{"compound": "Pd3Nb2", "space_group": "Immm", "method": "MACE-MPA-0 (machine-learned potential)", "remark": "without LO-TO splitting", "highest zone-center phonon [cm-1]": 178}
{"compound": "NaLiCdO2", "space_group": "C2/m", "system": "+0.75% biaxial strain in the (001) plane", "method": "DFT (PBEsol)", "remark": "without LO-TO splitting", "highest zone-center phonon [cm-1]": 541}
{"compound": "tantalum arsenide", "space_group": "I41md", "system": "[001], [110] shear strain component = +3%", "method": "vdW-DF2", "remark": "without LO-TO splitting", "highest zone-center phonon [cm-1]": 235, "experiment": "unstrained TaAs (non-centrosymmetric body-centred tetragonal, I41md): highest zone-centre phonon = 260.9 cm⁻¹ (single crystal, 300 K, polarized Raman scattering)"}
{"compound": "BaSr3O4", "space_group": "Pm-3m", "system": "+2% biaxial strain in the (001) plane", "method": "HSE06 hybrid DFT", "remark": "without LO-TO splitting", "highest zone-center phonon [cm-1]": 315}
{"compound": "CrLu2O6", "space_group": "I-42m", "system": "[110], [001] shear strain component = +3%", "method": "DFT (PBEsol)", "remark": "without LO-TO splitting", "highest zone-center phonon [cm-1]": 967}
{"compound": "Al4InZn3La2", "space_group": "Amm2", "method": "HSE06 hybrid DFT", "remark": "without LO-TO splitting", "highest zone-center phonon [cm-1]": 284}
{"compound": "ZrCuIn5", "space_group": "P4/mmm", "method": "DFT (PBEsol)", "remark": "without LO-TO splitting", "highest zone-center phonon [cm-1]": 183}
{"compound": "ordered Si0.375Ge0.625", "space_group": "Amm2", "method": "r2SCAN meta-GGA", "remark": "without LO-TO splitting", "highest zone-center phonon [cm-1]": 466}